{"formula": "LiCuIn2Te4", "sg": "I-4", "xc": "r2SCAN+rVV10", "shear modulus [GPa]": 16, "Young's modulus (Y) [GPa]": 42}
{"formula": "LaMnFeGaGe", "sg": "Imm2, #44", "xc": "DFT (r2SCAN)", "mass per unit volume [g/cm^3]": 6.79, "energy above the convex hull of competing phases [meV atom⁻¹]": 119, "cohesive energy of the solid [eV/atom]": 4.16, "DOS at the Fermi level [per eV per atom]": 0.41}
{"formula": "Ca3Hf2Ge", "sg": "P4/nmm", "xc": "DFT (r2SCAN)", "mass per unit volume [g/cm^3]": 5.05, "energy above the convex hull of competing phases [meV atom⁻¹]": 271, "cohesive energy of the solid [eV/atom]": 3.90}
{"formula": "Bi2Tc2O7", "sg": "Ima2, #46", "xc": "hybrid DFT (HSE06)", "theoretical bandgap [eV]": 2.3}
{"formula": "CaMgAg2Bi2(101) surface", "sg": "P21/m, #11", "xc": "r2SCAN+rVV10", "surface energy per unit area [J/m^2]": 0.7}
{"formula": "K5Ti6Te12", "sg": "Cm", "case": "(110) surface", "xc": "r2SCAN+rVV10", "surface energy per unit area [J/m^2]": 0.4}
{"formula": "GeSiS4", "sg": "I-4, #82", "xc": "hybrid DFT (HSE06)", "theoretical bandgap [eV]": 3.6}
{"formula": "RbTiTe2", "sg": "R-3m, #166", "xc": "DFT (r2SCAN)", "remark": "the magnetic order is undecided", "total magnetic moment per atom [μB/atom]": 0.2}
{"formula": "HfZr2C", "sg": "R3m, #160", "xc": "DFT (r2SCAN)", "cell volume per atom [Å³ per atom]": 19}
{"formula": "Li5SbSe", "sg": "P63/mmc, #194", "xc": "DFT (r2SCAN)", "shear modulus [GPa]": 27, "Young's modulus (Y) [GPa]": 62}
{"formula": "Ni8Be3AlSi4", "sg": "R3, #146", "xc": "DFT (r2SCAN)", "total magnetic moment per atom [μB/atom]": 0.0}
{"formula": "PdPtZn2", "sg": "I4/mmm", "case": "pH: 0", "xc": "a Pourbaix diagram (r2SCAN, with tabulated energies of ions and oxides)", "ΔG_pbx (pH 0, 0.6 V) [eV/atom]": 0.93, "fraction of non-O, non-H atoms dissolved or released as gas at pH 0 and 0.6 V [%]": 50, "volume of oxygen-bearing solid decomposition products relative to the original volume at 0.6 V and pH 0": 0.0}
{"formula": "LaFe4Al8", "sg": "P1", "xc": "DFT (r2SCAN)", "highest magnetic moment on any atom [μB]": 2.75, "μ_0M_s [T]": 0.49, "magnitude of the spin polarization at the Fermi level [%]": 35, "lowest energy among non-FM spin configurations, referenced to FM [meV per magnetic atom]": 5}
{"formula": "copper aluminum disulfide", "sg": "Pmc21, #26", "xc": "DFT (r2SCAN)", "mass per unit volume [g/cm^3]": 3.50, "energy above the convex hull of competing phases [meV atom⁻¹]": 13, "cohesive energy of the solid [eV/atom]": 4.31, "experiment": "CuAlS2 (chalcopyrite, I-42d): density 3.47 g/cm³"}
{"formula": "FeSi2P3", "sg": "Imm2, #44", "case": "double counting: fixed, bands: pbesol, kelvin: 600", "xc": "PBEsol+DMFT at 600 K with a fixed double counting", "relative DMFT spectral weight of the magnetic ions at the poorer gap edge (taken as 0 for no gap or a gap set by a wide band) [%]": 0.00}
{"formula": "Sm2MoMn3Ge4", "sg": "Pm, #6", "xc": "DFT (r2SCAN)", "incompressibility [GPa]": 84}